| formula | space group | system | method | result | experimental value |
|---|---|---|---|---|---|
| CoNiGeSi | Pmc2₁ | -3% [001] uniaxial strain | DFT (PBEsol) | lattice parameter along the a axis 3.349 Å; lattice constant b 5.754 Å; length of lattice vector c 5.082 Å; ρ_calc 7.406 g cm⁻³; mean NN distance 2.278 Å; shortest Ge nearest-neighbour distance 2.308 Å | - |
| WVS₃Se | P3m1 | +2% [11-20] uniaxial strain | PBE+D3(BJ) | lattice parameter along the a axis 3.182 Å; length of lattice vector c 12.07 Å; ρ_calc 6.356 g cm⁻³; mean NN distance 2.389 Å; shortest S nearest-neighbour distance 2.322 Å; maximum first-shell bond length around sulfur 2.423 Å | - |
| C15 Be₂Ti | - | at 9 GPa | DFT (r2SCAN) | lattice parameter along the a axis 6.298 Å; ρ_calc 3.505 g cm⁻³; mean NN distance 2.355 Å; ⟨d_NN⟩ (Ti site, 16-fold coordination) 2.640 Å | Be2Ti (C15, Fd-3m) at ambient pressure: a = 6.453 Å; Be2Ti (Fd-3m) at ambient pressure: density 3.262 g/cm³ (X-ray density) |
| NiPtF₆ | R-3 | - | DFT (LDA) | lattice parameter along the a axis 4.767 Å; length of lattice vector c 13.45 Å; ρ_calc 6.920 g cm⁻³; mean NN distance 1.928 Å; shortest Ni nearest-neighbour distance 1.925 Å; maximum first-shell bond length around nickel 1.925 Å | a = 5.005 Å (X-ray diffraction), density 6.35 g/cm³ (LiSbF6 type, powder) |
| SrMnSi2 | I4/mmm | - | DFT (PBE) | lattice parameter along the a axis 3.843 Å; length of lattice vector c 23.11 Å; ρ_calc 3.868 g cm⁻³; mean NN distance 2.658 Å; shortest Sr nearest-neighbour distance 3.224 Å; maximum first-shell bond length around strontium 3.843 Å | - |
| B2NP | R3m | Pm order with 50% unlike pairs | DFT (PBE) | lattice parameter along the a axis 2.927 Å; length of lattice vector c 14.30 Å; ρ_calc 3.118 g cm⁻³; mean NN distance 1.694 Å | - |
| zinc-blende InSb | - | -1.6% [111] uniaxial strain | DFT (PBEsol) | lattice parameter along the a axis 6.506 Å; ρ_calc 5.707 g cm⁻³; mean NN distance 2.807 Å; shortest In nearest-neighbour distance 2.807 Å; maximum first-shell bond length around indium 2.821 Å; average transverse strain 0.407 % | unstrained InSb (F-43m): a = 6.479 Å (298 K); unstrained InSb (cubic, F-43m): density 5.775 g/cm³ (300 K) |
| Ta₃VW₂N₆ | Pmm2 | -1.5% equibiaxial strain in (001) | DFT (r2SCAN) | lattice parameter along the a axis 2.860 Å; lattice constant b 8.380 Å; length of lattice vector c 5.043 Å; ρ_calc 14.37 g cm⁻³; mean NN distance 2.162 Å; shortest N nearest-neighbour distance 2.145 Å | - |
| BaSrTi₂O₆ | P4/mmm | - | DFT (PBEsol) | lattice parameter along the a axis 3.935 Å; length of lattice vector c 7.865 Å; ρ_calc 5.682 g cm⁻³; mean NN distance 2.119 Å | - |
| IrHf2NbO8 | Cmm2 | +1.2% uniaxial strain along [100] | DFT (LDA) | lattice parameter along the a axis 6.760 Å; lattice constant b 6.729 Å; length of lattice vector c 6.163 Å; ρ_calc 9.124 g cm⁻³; mean NN distance 1.996 Å; shortest Hf nearest-neighbour distance 2.022 Å | - |
| TaIr₃O₈ | Cmmm | - | DFT (PBE) | lattice parameter along the a axis 6.519 Å; lattice constant b 6.628 Å; length of lattice vector c 6.290 Å; ρ_calc 10.82 g cm⁻³; mean NN distance 1.999 Å; shortest Ir nearest-neighbour distance 1.989 Å | - |
| Li₂TiMoO₆ | P4/mmm | at 5 GPa | DFT (PBE) | lattice parameter along the a axis 3.819 Å; length of lattice vector c 7.662 Å; ρ_calc 3.770 g cm⁻³; mean NN distance 1.975 Å; shortest Li nearest-neighbour distance 2.296 Å; maximum first-shell bond length around lithium 2.296 Å | - |
| V₃TaNb₂C₆ | P-6 | - | DFT (PBEsol) | lattice parameter along the a axis 5.140 Å; length of lattice vector c 5.791 Å; ρ_calc 7.413 g cm⁻³; mean NN distance 2.038 Å; shortest Ta nearest-neighbour distance 2.225 Å; maximum first-shell bond length around tantalum 2.225 Å | - |
| NbMoN₂ | R-3m | - | DFT (PBE) | lattice parameter along the a axis 3.125 Å; length of lattice vector c 14.89 Å; ρ_calc 8.580 g cm⁻³; mean NN distance 2.189 Å | - |
| CsLiCrO₄ | F-43m | -3% equibiaxial strain in (111) | DFT (PBE) | lattice parameter along the a axis 8.131 Å; ρ_calc 3.168 g cm⁻³; mean NN distance 1.918 Å; shortest O nearest-neighbour distance 1.644 Å; maximum first-shell bond length around oxygen 1.659 Å; out-of-plane strain normal to (111) 2.352 % | - |
| anatase-type SnO₂ | - | +1.2% equibiaxial strain in (001) | DFT (PBEsol) | lattice parameter along the a axis 4.063 Å; length of lattice vector c 10.13 Å; ρ_calc 5.986 g cm⁻³; mean NN distance 2.070 Å; shortest O nearest-neighbour distance 2.070 Å; maximum first-shell bond length around oxygen 2.083 Å | unstrained SnO2 (cassiterite, P42/mnm): density 6.992 g/cm³ (299 K, X-ray diffraction) |
| AuBSe₂ | P3m1 | - | PBE+D3(BJ) | lattice parameter along the a axis 3.061 Å; length of lattice vector c 9.374 Å; ρ_calc 7.983 g cm⁻³; mean NN distance 2.264 Å; shortest B nearest-neighbour distance 1.985 Å; maximum first-shell bond length around boron 2.024 Å | - |
| Cd₂PI | R3m | -0.75% equibiaxial strain in (0001) | DFT (PBEsol) | lattice parameter along the a axis 4.308 Å; length of lattice vector c 22.72 Å; ρ_calc 5.222 g cm⁻³; mean NN distance 2.579 Å; shortest P nearest-neighbour distance 2.436 Å; maximum first-shell bond length around phosphorus 2.491 Å | - |
| Ge₂SbGaTe₅ | P3m1 | -0.75% equibiaxial strain in (0001) | rev-vdW-DF2 | lattice parameter along the a axis 4.163 Å; length of lattice vector c 16.91 Å; ρ_calc 6.377 g cm⁻³; mean NN distance 2.920 Å; shortest Sb nearest-neighbour distance 2.997 Å; maximum first-shell bond length around antimony 3.179 Å | - |
| CuSbC₂O₆ | R-3 | at 3 GPa | DFT (PBEsol) | lattice parameter along the a axis 4.860 Å; length of lattice vector c 15.70 Å; ρ_calc 4.735 g cm⁻³; mean NN distance 1.484 Å; shortest Sb nearest-neighbour distance 2.307 Å; maximum first-shell bond length around antimony 2.307 Å | - |
| beta-NiAs₂ | - | +1.2% [010] uniaxial strain | DFT (PBEsol) | lattice parameter along the a axis 4.709 Å; lattice constant b 5.823 Å; length of lattice vector c 3.521 Å; ρ_calc 7.175 g cm⁻³; mean NN distance 2.344 Å; shortest Ni nearest-neighbour distance 2.344 Å | NiAs2 (Pnnm): a = 4.758, b = 5.795, c = 3.544 Å (on the paper's own axes); unstrained NiAs2 (rammelsbergite, Pnnm): density 7.1 g/cm³ (specific gravity) |
| 1T-CrSe₂ | - | -3% equibiaxial strain in (0001) | rev-vdW-DF2 | lattice parameter along the a axis 3.382 Å; length of lattice vector c 5.832 Å; ρ_calc 6.036 g cm⁻³; mean NN distance 2.462 Å; shortest Se nearest-neighbour distance 2.462 Å; maximum first-shell bond length around selenium 2.462 Å | unstrained CrSe2 (octahedral coordination, P-3m1): a = 3.399, c = 5.915 Å |
| ScAgF4 | R-3m | - | DFT (PBE) | lattice parameter along the a axis 3.782 Å; length of lattice vector c 19.86 Å; ρ_calc 4.635 g cm⁻³; mean NN distance 2.173 Å | - |
| T′-Nd2CuO4 | I4/mmm | -1% biaxial strain in the (001) plane | DFT (PBE) | lattice parameter along the a axis 3.911 Å; length of lattice vector c 12.04 Å; ρ_calc 7.501 g cm⁻³; mean NN distance 2.162 Å; shortest Cu nearest-neighbour distance 1.955 Å; maximum first-shell bond length around copper 1.955 Å | unstrained Nd2CuO4 (tetragonal, I4/mmm): a = 3.94, c = 12.15 Å, density 7.3 g/cm³ |